DFT results

Calculations on Ge4SSe2Te (Pm, No. 6) with HSE06 yield a theoretical minimum direct energy gap of 1.189 eV. Calculations on Zn3SeTe2 (I-4m2, No. 119) with PBE0@PBE yield a theoretical minimum direct energy gap of 2.691 eV. Calculations on ordered Mg0.25Zn0.75S (P3m1, No. 156) with PBEsol yield a theoretical minimum direct energy gap of 2.231 eV. Measurements on Mg0.25Zn0.75S (alloy, P63mc) find a band gap of 3.95 eV (film, 300 K, optical transmission). Calculations on NaZn2BO3F2 (R-3c, No. 167) (external pressure of 5 GPa) with optB88-vdW yield a theoretical minimum direct energy gap of 3.566 eV. Calculations on rutile ZnF2 (external pressure of 2.5 GPa) with HSE06@PBE yield a theoretical minimum direct energy gap of 6.149 eV. Measurements on ZnF2 (P42/mnm) at ambient pressure find a band gap of 7.0 eV. Calculations on Ba2SrWO6 (R-3) (-0.5% uniaxial strain along [0001]) with PBEsol yield a theoretical minimum direct energy gap of 3.039 eV. Calculations on ordered Hf0.5Ti0.5O2 (C2/m, No. 12) with B3LYP+D3(BJ)-ATM yield a theoretical minimum direct energy gap of 5.401 eV. With PBE0, we obtain for Sn2SiGeO8 (P1, No. 1) ((010) plane strained biaxially by -1.6%) a theoretical minimum direct energy gap of 5.044 eV. With PBE, we obtain for the cesium lead tin iodide CsPbSnI5 (Fmmm, No. 69) (uniaxial strain ε = +0.5% along [010]) a theoretical minimum direct energy gap of 1.774 eV. Calculations on PbZr3O4F6 (Fm-3m, No. 225) ((001) plane strained biaxially by -1.5%) with PBEsol yield a theoretical minimum direct energy gap of 3.438 eV. With LDA, we obtain for PbZnO2 (P4mm) a theoretical minimum direct energy gap of 1.581 eV. With PBE+D3, we obtain for ordered Zn0.5Hg0.5I2 (P-4m2, No. 115) a theoretical minimum direct energy gap of 1.603 eV. With HSE03, we obtain for VPO5 (P4/n) a theoretical minimum direct energy gap of 3.374 eV. Calculations on the tin platinum sulfide SnPt2S6 (P-31m, No. 162) ((0001) plane strained biaxially by +2%) with rev-vdW-DF2 yield a theoretical minimum direct energy gap of 0.756 eV. With GW (G0W0 from PBE), we obtain for ordered Sc0.5Al0.5N (P4/mmm, No. 123) a theoretical minimum direct energy gap of 1.618 eV. Calculations on In4Ga2P3As3 (Cm, No. 8) with HSE06 yield a theoretical minimum direct energy gap of 1.260 eV. Calculations on Ag6AsPS6 (R3, No. 146) with PBEsol yield a theoretical minimum direct energy gap of 1.532 eV. With HSEsol, we obtain for the yttrium aluminum oxide Y3AlO6 (R3, No. 146) a theoretical minimum direct energy gap of 6.134 eV. Calculations on Sb2S3 (C2/m, No. 12) (uniaxial strain ε = -4.5% along [100]) with GW (G0W0 from PBE) yield a theoretical minimum direct energy gap of 1.212 eV. As measured, unstrained Sb2S3 (Pnma) has a smallest direct gap of 1.72 eV (single crystal, direct, optical absorption). With r2SCAN+D3(BJ)-ATM, we obtain for zinc-blende BP (F-43m, No. 216) ((001) plane strained biaxially by +0.75%) a theoretical minimum direct energy gap of 3.482 eV. In experiments on BP (F-43m), the smallest direct gap is 4.25 eV (film, photo- and electroreflectance). With GLLB-SC, we obtain for Cs2Tl2I3Cl3 (R3m, No. 160) ((0001) plane strained biaxially by +1%) a theoretical minimum direct energy gap of 1.628 eV. With LDA, we obtain for HfSn2GeO8 (Pmmm, No. 47) ((100) plane strained biaxially by +1.6%) a theoretical minimum direct energy gap of 1.018 eV. With HSE06@PBE, we obtain for the indium gallium phosphide In2GaP3 (I-4m2, No. 119) (under biaxial strain of -3% in the (110) plane, other dimensions fixed) a theoretical minimum direct energy gap of 1.883 eV. Calculations on Hf2ZrTiO8 (I-42m) with HSE06 yield a theoretical minimum direct energy gap of 5.200 eV.